DFT results

Task: estimate the r2SCAN+rVV10 result for NaCl-type GdN.
Answer: largest site-resolved magnetic moment 6.92 μB, magnetization 2.68 T, magnitude of the spin polarization at the Fermi level 100 % and FM stabilisation energy against the most favourable competing order 11 meV per magnetic atom
Measurements on it find a saturation moment per atom of 3.5 μB. Measurements on GdN (Fm-3m) find an ordered moment of 7 μB (film, 79.4 nm, for Gd, SQUID saturation magnetisation).

Q: What does r2SCAN+rVV10 with HSE06 band edges give for cubic CdS(110) covered by cubic Na2Se(111)?
A: The ΔE_v (Na2Se relative to CdS) is 0.275 eV and the ΔE_c (Na2Se relative to CdS) is 1.11 eV.

Task: estimate the r2SCAN+rVV10 with HSE06 band edges result for a D03 LaMg3(110) contact on orthorhombic YF3(010) (remark: this method failed a lab check: a barrier's change between two metals on one substrate).
Answer: Φ_Bn 2.59 eV and Φ_Bp 7.72 eV

Q: What does r2SCAN+rVV10 with HSE06 band edges give for C2/c MgGeO3(010) on Pbam Bi2Al4O9(100)?
A: The ΔE_v (MgGeO3 relative to Bi2Al4O9) is -2.29 eV and the ΔE_c (MgGeO3 relative to Bi2Al4O9) is -1.57 eV.